Within EAM (force field), Co₂Cu₃Pd₃ (No. 47) (1:1 superlattice) (remark: doubtful: it relaxed to a cell whose proportions differ from the given one's by over 8%) is found to have a volume of 12.9 Å³/atom.
Ti₆ZnSn (No. 123) (1:1 superlattice) was studied in MACE-MPA-0 (machine-learned potential), where its volume equals 17.1 Å³/atom.
Ti₂ZnN (No. 166) was studied in PET-OMAD-S (machine-learned potential), where its volume equals 12.6 Å³/atom.
Within PET-OMat-S (machine-learned potential), AuIn₄Sb (No. 166) is found to have a volume of 28.8 Å³/atom.
MgVIrZn (F-43m) was studied in LDA, where its volume equals 13.7 Å³/atom.
BaSrO4 (C2/m) (1 + 1 superlattice) was studied in HSE06 (remark: doubtful: two programs disagree under PBEsol), where its volume equals 15.3 Å³/atom.
BaSr2SnO (P4/mmm) was studied in SG4, where its volume equals 28.3 Å³/atom.
K2AlInSb2 (Cm) (1 + 1 superlattice) was studied in r2SCAN, where its volume equals 34.7 Å³/atom.
CrWB₈ (No. 31) (2:2 superlattice) was studied in PET-OMat-S (machine-learned potential), where its volume equals 8.0 Å³/atom.
Within MACE-MPA-0 (machine-learned potential), hafnon (HfSiO₄) is found to have a volume of 11.0 Å³/atom. Experiment gives it a volume of 10.73 Å³/atom (diffraction).
Ba₂Au₂GaSn (No. 26) (1:1 superlattice) was studied in r2SCAN, where its volume equals 28.3 Å³/atom.
Within SCAN, HfRhPdAg (Pmmm) is found to have a volume of 15.7 Å³/atom.
Nb₅Ru (No. 12) was studied in PBEsol, where its volume equals 16.7 Å³/atom.
In₃GaTeSeS₂ (No. 6) (1:1 superlattice) was studied in PBEsol, where its volume equals 25.0 Å³/atom.
RbEuO₂ (No. 166) was studied in PBEsol, where its volume equals 17.6 Å³/atom. Experiment gives it a volume of 17.98 Å³/atom (diffraction).
Within HSE06, delafossite CuAlO₂ (No. 166) is found to have a volume of 10.0 Å³/atom. Experiment gives it a volume of 10.04 Å³/atom (diffraction).
TiCoGe (Pnma) was studied in PBEsol, where its volume equals 13.4 Å³/atom.
Mo₃Ir (No. 223) was studied in r2SCAN+SOC, where its volume equals 15.3 Å³/atom.
cristobalite-type GeO₂ (No. 92) was studied in HSE06, where its volume equals 15.6 Å³/atom. Measurements on GeO2 (P42/mnm) find a volume of 9.23 Å³/atom (diffraction).
Within HSE06, Ti₂AlO (No. 194) is found to have a volume of 12.6 Å³/atom.
NaCl-type MgTe was studied in TPSS, where its volume equals 26.5 Å³/atom. Measurements on MgTe (P63mc) find a volume of 33.00 Å³/atom (diffraction).
CrIrCo (No. 11) was studied in r2SCAN, where its volume equals 11.9 Å³/atom.
Within PBEsol, CoPdB₂ (No. 14) (2:2 superlattice) is found to have a volume of 8.9 Å³/atom.
Li₂Se₂AsPS₂ (No. 6) (1:1 superlattice) was studied in r2SCAN, where its volume equals 20.1 Å³/atom.
Within r2SCAN, YScAu2Cd2 (P4mm) (4 + 4 superlattice) is found to have a volume of 21.0 Å³/atom.
Within EAM (force field), Mg4PdPtCu6 (R-3m) (2 + 2 superlattice) (remark: doubtful: it relaxed to a cell whose proportions differ from the given one's by over 8%) is found to have a volume of 15.6 Å³/atom.
Within rev-vdW-DF2, 4H-SnS₂ (No. 186) is found to have a volume of 23.1 Å³/atom.
Within HSE06+D3, CuAgC4N6 (C2/m) (1 + 1 superlattice) (remark: doubtful: two programs disagree under rev-vdW-DF2) is found to have a volume of 15.0 Å³/atom.
Within SevenNet-l3i5 (machine-learned potential), NbNi (No. 123) (remark: doubtful: it relaxed to a cell whose proportions differ from the given one's by over 8%) is found to have a volume of 14.5 Å³/atom.
Within PBEsol, MoWB (No. 127) (1:1 superlattice) is found to have a volume of 12.0 Å³/atom.
Ta6AlGa (C2/m) (2 + 2 superlattice) was studied in PBEsol, where its volume equals 17.0 Å³/atom.
La₂Ni₂SnSiN₂ (No. 99) (1:1 superlattice) was studied in r2SCAN, where its volume equals 16.7 Å³/atom.